HfZr<sub>2</sub>Ag (P4/mmm), (110)-plane biaxial strain: +2% by HSE06 => computed band gap 0.00 eV
SrRhHgGa<sub>2</sub> (P4/mmm) by r²SCAN => reflectance at 589 nm 46.36 %, refractive index at 589 nm 3.257, refractive index at 193 nm 1.110, extinction coefficient at 193 nm 1.779
Ni<sub>2</sub>CoSi (F-43m) by LDA => computed band gap 0.00 eV
WHfS2Te2 (P-3m1), -1% biaxial strain in the (0001) plane by r2SCAN+D3(BJ) => strain normal to the (0001) plane 0.442 %
MgNb2O6 (P-31m) by r²SCAN => formation energy -2.94 eV/atom [expt.: MgNb2O6 (Pbcn): formation enthalpy = -2576 kJ/mol, or -2.966 eV/atom (powder, DSC heat of reaction of MgO with Nb2O5)]
LiBeP (P63/mmc) by r²SCAN => hole mass (harmonic mean over directions) 0.453 m_e
CuAg (Pmma) by r²SCAN => computed band gap 0.00 eV
ordered PbSn<sub>0.5</sub>Si<sub>0.5</sub>As<sub>2</sub> (I-4) by sX-LDA => computed band gap 0.27 eV
SrGaSiH (P3m1), +2.4% biaxial strain in the (10-10) plane by HSE06 => lowest optical phonon at the zone centre (negative if imaginary) 115.6 cm⁻¹
ilmenite NiTiO3 (R-3) by rSCAN => magnetic moment 0.40 μB/atom [expt.: saturation moment per atom = 0.446 μB (in a saturating field, 1.5 K, pulsed-field magnetisation)]
Hf<sub>3</sub>Ti<sub>3</sub>CoSb<sub>2</sub> (P-62m), fixed Hf<sub>3</sub>Zr<sub>3</sub>CoSb<sub>2</sub> cell by SG4 => density of states within about 0.2 eV of the Fermi level 0.848 states/eV per atom
trirutile copper(II) tantalate, [110] axis strained uniaxially by -3% by GGA-PBEsol => largest spin moment on one atom 0.673 μB, energy relative to the unstrained cell 8.414 meV/atom, uniaxial stress, positive in tension -7.382 GPa
AgBC4P4 (P-43m) by r2SCAN+D4 => median energy of the optical transitions 4.839 eV
C<sub>5</sub>H<sub>5</sub>NO<sub>3</sub>S (P2<sub>1</sub>/c), pressurized to 2 GPa by LDA => computed smallest direct gap 2.719 eV
Zn<sub>6</sub>SSe<sub>2</sub>Te<sub>3</sub> (Pmm2) by PET-MAD-S 1.6+D3(BJ) (machine-learned potential) => volume 24.5 Å³/atom
neptunium monosulfide (Pm-3m) by GGA-PBEsol (remark: without LO-TO splitting) => highest zone-center phonon 202 cm-1